DFT results

Task: estimate the r2SCAN result for Cu2InScO4 (P-3m1).
Answer: calculated direct gap E_g,dir 1.565 eV

Task: estimate the PBE result for rhombohedral AlLaO3 (R3).
Answer: calculated direct gap E_g,dir 4.193 eV
When AlLaO3 (R-3c) is measured, the band gap is 5.6 eV (single crystal, optical measurement).

Q: What does PBE give for orthorhombic Zn2Hg2PbS5 (Imm2) (same cell size and shape as CdHg2Zn2S5)?
A: The calculated direct gap E_g,dir is 1.417 eV.

Q: What does HSE06 give for monoclinic Ge2Bi2Te5 (Cm) (biaxially strained by +3% in the (010) plane)?
A: The calculated direct gap E_g,dir is 0.677 eV.

Task: estimate the HSE03 result for Cu2CdSnO4 (C2/m).
Answer: calculated direct gap E_g,dir 1.601 eV

Q: What does HSE06@PBE give for tetragonal Ag2K2SeTe (P4mm)?
A: The calculated direct gap E_g,dir is 1.444 eV.

Q: What does GLLB-SC give for tetragonal TiZrBa2O6 (P4/mmm)?
A: The calculated direct gap E_g,dir is 4.575 eV.

Task: estimate the HSE06@PBE result for orthorhombic ordered W0.5Mo0.5O3 (Imma).
Answer: calculated direct gap E_g,dir 1.838 eV

Q: What does LDA give for tetragonal WSrO4 (I4_1/amd) (same cell size and shape as CaWO4)?
A: The calculated direct gap E_g,dir is 4.423 eV.

Task: estimate the PBE result for BaPI (Cc) (+2.4% biaxial strain in the (100) plane, other dimensions held).
Answer: calculated direct gap E_g,dir 0.256 eV

Q: What does r2SCAN+rVV10 give for a sheet of GeSe (+3% biaxial strain in its plane)?
A: The calculated direct gap E_g,dir is 1.482 eV.

Q: What does HSE06@PBE give for high tridymite (SiO2) (+0.8% uniaxial deformation along [0001])?
A: The calculated direct gap E_g,dir is 7.128 eV.
In the lab, unstrained SiO2 (P42/mnm) shows an optical gap of 8.75 eV (single crystal, 290 K, optical absorption threshold).